## 1T-PdSe2 in P-3m1, at 20 GPa
PET-MAD-S 1.6 (machine-learned potential) results
volume per atom: 16.7 Å3/atom
observed: PdSe2 (Pbca) at ambient pressure: volume = 21.20 Å³/atom (diffraction)

## trigonal CaPbSO₆ in P312, no. 149
r2SCAN+rVV10 results
volume per atom: 12.3 Å3/atom

## tetragonal ZrTiZn in P4/mmm, no. 123
SevenNet-l3i5 (machine-learned potential) results
volume per atom: 18.5 Å3/atom

## orthorhombic Si₂CN₄ in Aea2, no. 41, (001) in-plane biaxial strain of -0.5%
PBEsol results
volume per atom: 13.2 Å3/atom

## orthorhombic LuZr₃N₄ in Cmmm, no. 65
revTPSS results
volume per atom: 12.0 Å3/atom

## kesterite-type Cu₂ZnSnS₄, ε_[001] = +2%, uniaxial
PBEsol results
volume per atom: 19.5 Å3/atom
observed: unstrained Cu2ZnSnS4 (I-4): volume = 20.02 Å³/atom (293 K, diffraction)

## orthorhombic CdSe in Cmc2₁, no. 36
SevenNet-0+D3(BJ) (machine-learned potential) results
volume per atom: 28.8 Å3/atom
observed: CdSe (P63mc): volume = 28.05 Å³/atom (diffraction)

## RuPd2NiGe2 in P-4m2, +1.5% uniaxial strain along [001]
SOGGA results
volume per atom: 14.0 Å3/atom

## orthorhombic Mg₂PdGa₃ in Pmm2, no. 25
r2SCAN results
volume per atom: 17.3 Å3/atom

## monoclinic AlIn₃Te₈ in Cm, no. 8
r2SCAN+D3(BJ) results
volume per atom: 31.8 Å3/atom

## Co2Zn2Ge in P-3m1
PET-OMat-S (machine-learned potential) results
volume per atom: 13.8 Å3/atom

## RbMg4P2As in P4/mmm
PBEsol results
volume per atom: 24.6 Å3/atom

## rhombohedral In₄PSb₃ in R3m, no. 160, (0001) in-plane biaxial strain of -3%
HSE06 results
volume per atom: 31.3 Å3/atom

## tetragonal V₂WRh in P4/mmm, no. 123
BLYP results
volume per atom: 14.9 Å3/atom

## monoclinic Cd₂Zn₃S₃Te₂ in Cm, no. 8
HSE06 results
volume per atom: 25.4 Å3/atom

## tetragonal In₂BP₃ in I4̄m2, no. 119, (001) in-plane biaxial strain of -3.6%
PET-OMAD-S (machine-learned potential) results
volume per atom: 19.2 Å3/atom

## tetragonal Ca₂ScAg₃ in P4/mmm, no. 123
r2SCAN+D3(BJ)+SOC results
volume per atom: 22.5 Å3/atom

## orthorhombic Cu₂CdSnS₂Te₂ in Fmm2, no. 42, pressurized to 2 GPa
MACE-MPA-0 (machine-learned potential) results
volume per atom: 25.2 Å3/atom

## monoclinic NaHS in P2₁/m, no. 11
HSE06 results
volume per atom: 17.3 Å3/atom

## tetragonal Li₂ScGaTe₄ in I4̄, no. 82
MACE-MPA-0 (machine-learned potential) results
volume per atom: 32.6 Å3/atom

## rhombohedral SnGe₈C in R3m, no. 160
HSE06 results
volume per atom: 21.8 Å3/atom

## zinc-blende GaSb in F4̄3m, no. 216, pressurized to 3 GPa
r2SCAN+D4 results
volume per atom: 27.1 Å3/atom

## monoclinic Sb₄Se₄TeS in P2/m, no. 10
rVV10 results
volume per atom: 28.6 Å3/atom

## rhombohedral LuScB₂O₆ in R3̄, no. 148, ε_[0001] = -0.5%, uniaxial
PBEsol results
volume per atom: 10.5 Å3/atom